PET-MAD-S 1.6+D3(BJ) (machine-learned potential) gives AlN (same cell size and shape as GaN) a shear modulus (Hill average) of 121.3 GPa, a Young's modulus (Hill average) of 283.7 GPa, an elastic constant C11 of 324.6 GPa, an elastic constant C12 of 70.85 GPa, an elastic constant C13 of 46.81 GPa and an elastic constant C33 of 311.0 GPa. In the lab, unstrained AlN (P63mc) shows a shear modulus of 131 GPa (ceramic, average over several tests, plate impact tests) and a C12 of 148.5 GPa (single crystal, ultrasonic pulse-echo). In the lab, unstrained AlN (hexagonal, P63mc) shows a Young's modulus of 350 GPa (ceramic, approximate). In the lab, unstrained AlN (wurtzite, P63mc) shows a C11 of 410 GPa (300 K), a C13 of 101 GPa and a C33 of 390 GPa (300 K).

PBE predicts that TiHf3C3N in R3m ((0001) in-plane biaxial strain of +2%) has a density of states within about 0.2 eV of the Fermi level of 0.145 states/eV per atom, an energy relative to the unstrained cell of 15.58 meV/atom and a mean in-plane stress, positive in tension of 10.35 GPa.

GFN1-xTB (tight binding) predicts that alpha-Si3N4 in P31c (+1.5% biaxial strain in the (0001) plane) has an electron effective mass of 0.81 m_e. In experiments on Si3N4 (amorphous), the electron mass is 0.5 m_e (film, approximate value).

rigid-ion Morse (force field) predicts that NiO in P42/mmc (+2% uniaxial strain along [100]) has an energy relative to the unstrained cell of 3.744 meV/atom and a uniaxial stress, positive in tension of 4.988 GPa.

PET-OMat-S (machine-learned potential) predicts that MgMn2Se3 in Cmcm has a shear modulus (Hill average) of 25.31 GPa, a Young's modulus (Hill average) of 63.81 GPa, a Poisson's ratio (Hill average) of 0.260, a longitudinal speed of sound in a polycrystal of 3.953 km/s, a transverse speed of sound in a polycrystal of 2.250 km/s and an elastic Debye temperature of 271.9 K.

AM05 gives Cd2SnGeO6 in R3 a volume of 11.7 Å³/atom.

PBEsol gives bcc Sb a volume of 26.0 Å³/atom. In the lab, Sb (R-3m) shows a volume of 30.21 Å³/atom (299 K, diffraction).

PBE predicts that PtNiCu2Al4 in Pmm2 has a lattice constant a of 3.089 Å, a lattice constant b of 4.162 Å, a lattice constant c of 8.345 Å, a density of 7.564 g/cm³, a mean distance to the nearest neighbour of 2.552 Å and a shortest distance from Pt to its first shell of neighbours of 2.598 Å.